First-principles data

RbPdH (space group Cmcm, No. 63) / DFT-r2SCAN / mass density 4.40 g/cm^3 / atomization energy per atom 2.65 eV/atom
GdPt<sub>2</sub>Sn (space group P6<sub>3</sub>/mmc, No. 194) / DFT-r2SCAN / rigidity modulus 51 GPa / elastic modulus 137 GPa
AlVBO4 (space group Cmcm) / r2SCAN+U / volume per atom 9.1 Å^3/atom
Au<sub>4</sub>Ti<sub>5</sub>N<sub>4</sub> (space group P-3m1, No. 164) / DFT-r2SCAN / mass density 11.03 g/cm^3 / signed distance to the hull of all other phases (positive above) 37 meV atom⁻¹ / atomization energy per atom 5.60 eV/atom / electronic density of states at the Fermi level N(E<sub>F</sub>) 0.39 per eV per atom
Na<sub>2</sub>CuBe<sub>3</sub>P<sub>3</sub> (space group P6<sub>3</sub>mc, No. 186) / r2SCAN+rVV10 / bulk elastic modulus 64 GPa
Gd2Ni3B3C2 (space group P4/nmm) / DFT-r2SCAN / calculated band gap E<sub>g</sub> 0.00 eV
Rb<sub>2</sub>S<sub>3</sub> (space group Cmc2<sub>1</sub>, No. 36) / derived from G0W0 with the Bethe-Salpeter equation (from r2SCAN) / calculated absolute difference between the optical band gap and 3.9 eV 1.46 eV
LiMoO<sub>2</sub> (space group F-43m, No. 216) / DFT-HSE06 / calculated smallest valence-to-conduction band separation at the same k-point 2.89 eV
Na2Co2O5 (space group Ccc2) / r2SCAN+U / volume per atom 16.0 Å^3/atom
TbTiSi (space group P4/nmm) / DFT-r2SCAN (remark: 4f moments left out) / maximum atomic magnetic moment μ<sub>max</sub> 0.69 μB / saturation magnetization 0.08 T / magnitude of the spin polarization at the Fermi level 28 % / energy of the lowest non-ferromagnetic order relative to the ferromagnetic state 41 meV per magnetic atom [observed: ordered moment 8.5 μB (for Tb, give or take 0.3, at 2 K, by neutron diffraction, on a powder)]
Cs<sub>4</sub>RhO<sub>4</sub> (space group I4/m, No. 87) / DFT-r2SCAN / maximum atomic magnetic moment μ<sub>max</sub> 1.34 μB / saturation magnetization 0.00 T / energy of the lowest non-ferromagnetic order relative to the ferromagnetic state -10 meV per magnetic atom
BeMoO4 (space group P63) / DFT-HSE06 / calculated smallest valence-to-conduction band separation at the same k-point 5.48 eV
KFe<sub>2</sub>As<sub>2</sub> (space group I4/mmm, No. 139) / DFT-r2SCAN / maximum atomic magnetic moment μ<sub>max</sub> 2.94 μB / saturation magnetization 0.00 T / energy of the lowest non-ferromagnetic order relative to the ferromagnetic state -329.1 meV per magnetic atom
Rb<sub>2</sub>MnO<sub>3</sub> (space group C2/c, No. 15) / PBE+U / maximum atomic magnetic moment μ<sub>max</sub> 2.77 μB / saturation magnetization 0.00 T / energy of the lowest non-ferromagnetic order relative to the ferromagnetic state -34 meV per magnetic atom
TlSbTeSe (space group R3m, No. 160) / r2SCAN+rVV10 / formation energy per atom -0.31 eV/atom
SrCaFe2O4 (space group I4/mmm) / r2SCAN+U+rVV10 / formation energy per atom -2.33 eV/atom
Mn<sub>4</sub>As<sub>2</sub>Te (space group I-4m2, No. 119) / r2SCAN+rVV10 / maximum atomic magnetic moment μ<sub>max</sub> 4.23 μB / saturation magnetization 0.00 T / energy of the lowest non-ferromagnetic order relative to the ferromagnetic state -333 meV per magnetic atom
RbKIBr (space group R3m, No. 160) / DFT-PBE / magnetization M 0.00 μB per atom
Cs<sub>2</sub>CrO<sub>3</sub>S (space group C2/m, No. 12) / DFT-PBE / mass density 3.33 g/cm^3 / signed distance to the hull of all other phases (positive above) 5 meV atom⁻¹ / atomization energy per atom 4.34 eV/atom
ScRu<sub>2</sub> (space group Fd-3m, No. 227) / DFT-r2SCAN / volume per atom 16.2 Å^3/atom
NbW<sub>8</sub>Mn (space group R3m, No. 160), NSP calculation / DFT-r2SCAN / formation energy per atom 0.08 eV/atom
CdSiAs2 (space group P-4m2) / r2SCAN+rVV10 / mass density 5.08 g/cm^3 / atomization energy per atom 3.16 eV/atom / electronic density of states at the Fermi level N(E<sub>F</sub>) 0.011 per eV per atom [observed: CdSiAs2 (chalcopyrite, I-42d): density 5.117 g/cm³ (X-ray)]
Fe<sub>3</sub>CoPt<sub>2</sub> (space group P-3m1, No. 164) / DFT-PBE / magnetization M 1.93 μB per atom
CsCuNpSe<sub>2</sub>S (space group Cmcm, No. 63) / DFT-r2SCAN / rigidity modulus 21.9 GPa / elastic modulus 54 GPa